First-principles data

Within r2SCAN, the (0001) surface of Ba12PtAu6 in R-3 is found to have a surface energy per unit area of 0.31 J/m².
Hf$_5$Si$_3$ in P6$_3$/mcm was studied in PBEsol, where its enthalpy of formation equals -0.81 eV/atom. Measurements on it find a formation enthalpy of -559 kJ/mol (298 K).
Within r2SCAN, Ni$_{32}$B$_{24}$N in C2 (spin polarisation off) is found to have a D$_{calc}$ of 7.56 g/cc, a cohesive energy of the solid of 5.53 eV/atom and a total density of states (TDOS) at E$_F$ of 0.384 per eV per atom.
Within r2SCAN+rVV10, ZnAlAsTe in R3m is found to have a magnetization M of 0.00 μB per atom.
LaHg2 in P6/mmm was studied in r2SCAN+rVV10, where its modulus of rigidity (G) equals 27 GPa and its Young modulus equals 70 GPa.
Within r2SCAN, Co4In13 in C2/m is found to have a modulus of rigidity (G) of 19 GPa and a Young modulus of 51 GPa.
Within the study of a defect (r2SCAN, against HSE06's band edges), As on Zr's site in ZrO2 in Pca21 is found to have a defect formation energy at mid-gap under the most favorable growth conditions of 1.17 eV and a formation energy of the defect on its preferred site (Fermi level at midgap, most favourable chemical potentials) of 1.17 eV.
PbBi$_2$Te$_4$ in R$\bar{3}$m was studied in HSE06+D3, where its computed smallest valence-to-conduction band separation at the same k-point equals 0.77 eV, its computed energy gap including spin-orbit interaction equals 0.18 eV, its D$_{calc}$ equals 8.29 g/cc and its formation energy with respect to competing phases equals 2 meV atom⁻¹. In experiments on it, the band gap is 0.23 eV (an indirect gap, at 17 K, by angle-resolved photoemission, on a single crystal) and the density is 7.93 g/cm³ (trigonal, X-ray density).
Within the study of adsorption in BEEF-vdW (on RPBE's structures), the (0001) surface of Cu2Zn in P-3m1 is found to have a Bayesian error estimate σ for the adsorption energy of oxygen (BEEF-vdW) of 0.28 eV, a Bayesian error estimate for the OOH adsorption energy (BEEF-vdW) of 0.35 eV and a Bayesian error estimate (BEEF-vdW) for the difference in oxygen and OOH adsorption energies of 0.21 eV.
Within r2SCAN, the (211) surface of La2Sn2O7 in Fd-3m (remark: may be polar) is found to have a surface energy per unit area of 1.77 J/m².
Within r2SCAN, Y$_{12}$Al$_3$O$_5$ in Ia$\bar{3}$d is found to have a mean atomic volume of 22.7 Å³/atom.
Within r2SCAN+rVV10, scheelite-type zirconium germanate is found to have a separation between the STH level and the top of the valence band of 1.45 eV and a self-trapping energy for holes of 0.46 eV.
The (0 0 1) surface of Eu$_4$Sb$_2$O in I4/mmm was studied in RPBE, where its DFT (RPBE) adsorption energy for N* equals 0.93 eV.
The (211) surface of Co3Pt in Pm-3m was studied in r2SCAN, where its vacuum work function equals 4.70 eV.
TiGe in Cmcm was studied in r2SCAN+rVV10, where its enthalpy of formation equals -0.65 eV/atom.
Mn$_3$Pd$_4$ in I4/mmm was studied in r2SCAN, where its D$_{calc}$ equals 9.48 g/cc, its formation energy with respect to competing phases equals 16 meV atom⁻¹, its cohesive energy of the solid equals 4.22 eV/atom and its total density of states (TDOS) at E$_F$ equals 0.24 per eV per atom.
Mg$_{24}$Ni$_7$PdO$_{32}$ in Pm$\bar{3}$m was studied in r2SCAN+U, where its D$_{calc}$ equals 4.49 g/cc and its formation energy with respect to competing phases equals 18 meV atom⁻¹.
Within r2SCAN, CaGdPt4 in F-43m (remark: the magnetic order is undecided) is found to have a magnetization M of 1.21 μB per atom.
The (1 1 2) surface of Pd$_5$SnP in P4/mmm was studied in r2SCAN, where its vacuum work function equals 4.77 eV.
GeSiTe$_3$ in P2$_1$/c was studied in r2SCAN, where its enthalpy of formation equals -0.03 eV/atom.
calcium ferrite-type strontium indate was studied in r2SCAN, where its enthalpy of formation equals -2.25 eV/atom.
The (1 1 1) surface of K$_2$C$_2$O$_4$ (potassium oxalate) in Pbam was studied in r2SCAN+rVV10, where its surface energy per unit area equals 0.34 J/m².
Within r2SCAN, the (110) surface of Ag4TeSe in P21 (remark: perhaps lowered by a distortion) is found to have a surface energy per unit area of 0.26 J/m².
Within r2SCAN, the (0 1 0) surface of AgCu$_2$PS$_4$ in Pmn2$_1$ is found to have a VBM depth below vacuum of 5.35 eV.
Y$_3$NiSi$_3$ in Imm2 was studied in r2SCAN (remark: the magnetic order is undecided), where its largest site-resolved magnetic moment equals 0.11 μB, its saturation magnetic polarisation J$_s$ equals 0.06 T and its spin polarization ratio at the Fermi energy (absolute value) equals 20 %.
The (100) surface of AgZnPO4 in P21/c was studied in r2SCAN, where its surface energy per unit area equals 0.56 J/m².
Ca2Nd2FeNb3O14 in P2/c was studied in r2SCAN, where its enthalpy of formation equals -3.13 eV/atom.
Within r2SCAN, PrGeSi in Imma (remark: 4f moments left out) is found to have a magnetization M of 0.00 μB per atom.
Within RPBE, LiIr$_3$ in Imm2 (remark: −0.29 eV on another face) is found to have a ΔE_N* − ΔE_O* (RPBE) of -0.551 eV.
fcc scandium was studied in r2SCAN, where its D$_{calc}$ equals 2.93 g/cc, its cohesive energy of the solid equals 3.96 eV/atom and its total density of states (TDOS) at E$_F$ equals 0.969 per eV per atom. When Sc (P63/mmc) is measured, the cohesive energy is 3.93 eV per atom. When Sc (α, P63/mmc) is measured, the density is 2.99 g/cm³ (293 K).
Within r2SCAN+rVV10, an interstitial H atom in Zn$_2$Sn$_2$Sb$_3$P in C2 (remark: may include the filling of a band) is found to have an interstitial hydrogen binding energy of -1.22 eV.
pyroxene CaNiGe$_2$O$_6$ (ion: Cu, by: interstitial, directions: 1) was studied in a learned potential (on structures that it relaxed and DFT didn't), where its MLIP migration barrier of interstitial Cu along the lowest-energy path equals 0.59 eV.